BiSeI in C2/m by MS-PBEl (remark: doubtful: it includes the strain energy of another functional's geometry) -> formation energy per atom -0.4 eV atom⁻¹ [experiment: BiSeI (Pnma): formation enthalpy -102.4 kJ/mol, or -0.3538 eV/atom (powder, 298 K, EMF with an ionic-liquid electrolyte)]